GGA-PBE gives BaBe2P2 (Pnma) a formation energy of -0.7 eV/atom. GGA-PBE gives Mo2Ru6H3 (P-3m1) a bulk modulus of 292 GPa. HSE06 predicts that LiBe4AlN4 (P2/c) has a theoretical band gap of 5.5 eV. r2SCAN linear response, mean field gives MoSiTe3 (R-3) a mean-field Néel temperature by linear response of 431 K. r²SCAN gives MoAlB MAB phase (Cmcm) a density of 6.41 g/cm³, an energy above competing phases of -44 meV/atom, a cohesive energy of 5.62 eV/atom and a states at Fermi level of 0.22 per eV per atom. In experiments on it, the density is 6.373 g/cm³. GGA-PBE predicts that Na2PtH4 (I4/mmm) has a theoretical band gap of 2.2 eV. HSEsol gives CdAl2Te4 (I-42m) a formation energy of -0.6 eV/atom. r2SCAN+rVV10 gives CsZn4BiAs2 (P4/mmm) a formation energy of -0.3 eV/atom. HSE06 gives Li2CaGeO4 (I-42m) a volume of 11 Å³/atom. As measured, it has a volume of 10.89 Å³/atom (diffraction). r²SCAN gives NiBe (P213) a volume of 9 Å³/atom. r²SCAN gives VPdP8 (P-31c) a volume of 15 Å³/atom. r²SCAN gives CsCdNbS4 (I-4) a magnetic moment of 0.0 μB/atom. r²SCAN gives NaRu2P2 (I4/mmm) (no spin) a bulk modulus of 102 GPa. r²SCAN gives LaTaRu4Ge3 (I4mm) a shear modulus of 83.6 GPa and a Young's modulus of 215 GPa. r²SCAN gives NaMnF3 (R3) a magnetic moment of 0.8 μB/atom. r2SCANh predicts that BaPa2O6 (P63/mmc) has a volume of 15 Å³/atom.